DFT results

| compound | space group | system | functional | remark | result | experiment |
|---|---|---|---|---|---|---|
| ZrTiGe2O8 | P2/c | 2 + 2 superlattice | HSE06 hybrid DFT | - | formation energy -2.52 eV per atom | - |
| Bi4Sn4RbCs3 | Cm | - | r2SCAN meta-GGA | - | mean distance from Bi to its 3 nearest neighbours 3.020 Å | - |
| CoRuIrMgC | Pmmm | superlattice, 1/1 stacking | BLYP | - | density of states within about 0.4 eV of the Fermi level 0.931 states/eV per atom | - |
| In2Ag3Cu3 | R-3m | superlattice, 2/2 stacking | DFT (PBEsol) | - | calculated band gap 0.00 eV | - |
| GeS2 | P42/nmc | - | r2SCAN+D3(BJ) | - | formation energy -0.44 eV per atom | GeS2 (P21/c): formation enthalpy = -125 kJ/mol, or -0.431 eV per atom (at 298 K, by fluorine bomb calorimetry) |
| NbVC2 | Pmmn | 2 + 2 superlattice | HISS | - | calculated band gap 0.00 eV | - |
| AgCuCo2W2Ti2 | Pm | superlattice, 1/1 stacking | BEEF-vdW | doubtful: it includes the strain energy of another functional's geometry | formation energy 0.16 eV per atom | - |
| AuO | C2/m | - | sX-LDA | - | onset of strong absorption (10 per μm) 1.434 eV; reflectance at 589 nm 22.26 %; refractive index at 589 nm 2.514; extinction coefficient at 589 nm 0.766; refractive index at 193 nm 2.443; extinction coefficient at 193 nm 1.369 | - |
| Tl2Ag2SeS | P4mm | 1 + 1 superlattice | rev-vdW-DF2 | - | formation energy -0.24 eV per atom | - |
| Mg2SrBaP2H2 | P3m1 | superlattice, 1/1 stacking | TASK | - | mean electron effective mass 0.48 electron masses | - |
| La2AuZnSiGe | P-6m2 | 1 + 1 superlattice | optB88-vdW | - | density of states within about 0.4 eV of the Fermi level 0.666 states/eV per atom | - |
| Fe2CuCo2NiCd2 | P-4m2 | - | DFT (PBEsol) | - | volume 12.8 Å³ per atom | - |